Simulation summary

Within HSE, F substituting for O in Sr2CuO2Cl in R-3m (1 in 8) is found to have a ΔE_sub of 0.6 eV.
Within MACE-MPA-0 (machine-learned potential), a substitutional Bi impurity at the Sb site (Bi(Sb)) in CsSnSb in P3m1, No. 156 (1 of 9 replaced) is found to have a ΔE_sub of 0.2 eV.
Within r²SCAN, a substitutional Re impurity at the Zr site (Re(Zr)) (3-fold site) in hexagonal zirconium(II) oxide (1 of 18 replaced) is found to have an a-axis length of 5.285 Å, a unit-cell edge length c of 3.175 Å and a lattice volume change on a per-atom basis of -0.544 %.
The neutral Mn vacancy (V(Mn)) in a sheet of MnSnS4 (36-atom host supercell, chemical potentials taken from the elemental phases) was studied in GGA-PBEsol, where its defect formation enthalpy ΔHf equals 5.2 eV.
CaCo2SiP in I4mm, No. 107 was studied in HISS, where its DOS near EF (about ±0.4 eV) equals 0.195 states/eV per atom.
Within r²SCAN, B8 aluminum monophosphide (remark: doubtful) is found to have a DOS near EF (about ±0.4 eV) of 0.175 states/eV per atom.
the ordered CdS0.5Se0.5(001) surface in Pmmn, No. 59 (7.8-Å-thick slab) was studied in MS-PBEl, where its ionization potential equals 5.0 eV.
Within rVV10, a neutral Al-on-Sb antisite in InAlAsSb in Pmmn (32-atom cell) is found to have a DOS near EF (about ±0.4 eV) of 0.391 states/eV per atom.
Tl2Hg3Se4 in C2/c, No. 15 was studied in r²SCANh, where its calculated largest eigenvalue gap in the neighborhood of the Fermi level equals 2.046 eV and its calculated HOMO-LUMO energy gap ΔEHL equals 2.046 eV. As measured, Tl2Hg3Se4 (C2/c) has an optical gap of 1.57 eV (at an unstated temperature).
Within SevenNet-l3i5 (machine-learned potential), RbLi2AcBiSb in C2/m is found to have a G_VRH of 8.44 GPa, a VRH-averaged elastic modulus E of 21.65 GPa, a highest Gamma-point phonon wavenumber of the calculated cell of 300.8 cm^-1, an excess enthalpy over a mechanical mixture of P-3m1 RbLi2AcBi2 and P-3m1 RbLi2AcSb2 of 3.013 meV/atom, a polycrystalline Poisson's ratio ν (Hill average) of 0.282 and a longitudinal acoustic velocity (polycrystalline average) of 2.283 km s⁻¹.
Within HSE06+D3, an ultrathin sheet of ZrPt2S2Se4 in Cm, No. 8 (N = 4 layers) is found to have an average nearest-neighbor distance ⟨dNN⟩ of 2.468 Å, a separation of the outermost nuclei along the surface normal of 21.03 Å and a mean spacing of neighbouring layers of 5.941 Å.
Within r²SCAN+D3(BJ), a substitutional Bi impurity at the Sb site (Bi(Sb)) (site 1 of 4) in ordered Ga0.625Al0.375As0.5Sb0.5 in Cm, No. 8 (1 of 8 replaced) is found to have a calculated largest eigenvalue gap in the neighborhood of the Fermi level of 0.303 eV and a calculated HOMO-LUMO energy gap ΔEHL of 0.303 eV.
Within HSE, a substitutional P impurity at the S site (P(S)) (site 1 of 4) in HgZn5S4Se2 in P3m1, No. 156 (1 of 16 replaced) (remark: doubtful: the k-mesh, or the interpolation on it, may be too coarse) is found to have a calculated largest eigenvalue gap in the neighborhood of the Fermi level of 1.846 eV.
Within GGA-PBEsol, Sr2CuP2O8 in C2/m, No. 12 (remark: not the ground state) is found to have an a-axis length of 11.49 Å, a unit cell dimension b of 5.071 Å and a unit-cell edge length c of 6.553 Å. As measured, it has a = 11.496, b = 5.069, c = 6.566 Å (monoclinic, powder X-ray diffraction, on the paper's own axes).
Within HSE, the (010) surface of Fe2P2O7 in P21/c (9.8 Å film) is found to have a maximum spin magnetic moment on a single atom of 3.580 μ_B.
Within HSE, ordered GaP0.25As0.5Sb0.25 in I-4, No. 82 is found to have a volume per atom of 24 A^3/atom.
SrZn2GeSi in I4mm was studied in r²SCAN, where its DOS near EF (about ±0.2 eV) equals 0.167 states/eV per atom.
Within GGA-PBEsol, the Hf2ZrSiC4(11-20) surface in P3m1, No. 156 (8.7-Å-thick slab) is found to have an ionization potential of 3.6 eV.
the Cd2In2O5(11-20) surface in R3m, No. 160 (7.1-Å-thick slab) was studied in r²SCAN+D3(BJ) (remark: doubtful: it includes the strain energy of another functional's geometry), where its surface energy equals 1.1 J m-2.
platinum monosilicide (PtSi) in I4/mcm, No. 140 was studied in DFT-LDA, where its DOS near EF (about ±0.2 eV) equals 0.183 states/eV per atom.
Within PBEsol+D3(BJ), a neutral O interstitial in CuGe2P3 in Imm2 (30-atom cell, from the pure elements) (remark: doubtful: it includes the strain energy of another functional's geometry) is found to have a defect formation enthalpy ΔHf of -1.5 eV.
the SrCa2Au3(101) surface in P4/mmm, No. 123 (10.3-Å-thick slab) was studied in MACE-MPA-0 (machine-learned potential), where its surface energy equals 0.6 J m-2.
the VAlO3(100) surface in P2_1/m, No. 11 (14.7-Å-thick slab) was studied in r²SCAN+D3(BJ) (remark: not the ground state), where its ionization potential equals 5.0 eV.
Within GGA-PBEsol, Ba4Zn2PNAs2 in Pm, No. 6 is found to have a mh* (harmonic average over directions) of 0.251 m₀, a G_VRH of 19.01 GPa, a VRH-averaged elastic modulus E of 49.22 GPa, a highest Gamma-point phonon wavenumber of the calculated cell of 545.3 cm^-1, an excess enthalpy over a mechanical mixture of P21/m Ba2ZnNAs and P21/m Ba2ZnPAs of 15.66 meV/atom and a polycrystalline Poisson's ratio ν (Hill average) of 0.295.
Within HSE12s, the (11-20) surface of Zr2WVC4 in R3m (6.3 Å film) (remark: doubtful: it includes the strain energy of another functional's geometry) is found to have a surface energy of 2.9 J m-2.
Within r²SCAN, CaAg2GeS4 in I222 is found to have a volume per atom of 22 A^3/atom.
Within GGA-PBEsol, the (100) surface of strontium zincate (SrZnO2) in Pna2_1, No. 33 (9.4-Å-thick slab) is found to have an average nearest-neighbor distance ⟨dNN⟩ of 2.006 Å, a film thickness t from the outermost nuclear positions of 8.039 Å and a shortest interatomic contact of 1.861 Å.
Within PET-MAD-S 1.6 (machine-learned potential), Hf5BN4 in I4/m is found to have a volume per atom of 12 A^3/atom.
A substitutional Cl impurity at the I site (Cl(I)) (2-fold site) in PtPbBi6I12 in R-3, No. 148 (1 of 24 replaced) was studied in r²SCAN (remark: doubtful: it includes the strain energy of another functional's geometry), where its ΔE_sub equals -0.5 eV.
Neutral antisite Pd on the Hf sublattice (Pd(Hf)) (15-fold site) in Hf2TiPd4As4 in P1, No. 1 (33-atom host supercell, chemical potentials taken from the elemental phases) was studied in DFT-LDA (remark: doubtful: it includes the strain energy of another functional's geometry), where its defect formation enthalpy ΔHf equals 2.7 eV.
Within HSE, neutral antisite Si on the Pt sublattice (Si(Pt)) in Ca2PtSi in R3m, No. 160 (28 atoms/cell) is found to have a DOS near EF (about ±0.4 eV) of 0.496 states/eV per atom.
Within HSE, LaYSc2O6 in Pmn21 is found to have a volume per atom of 13 A^3/atom.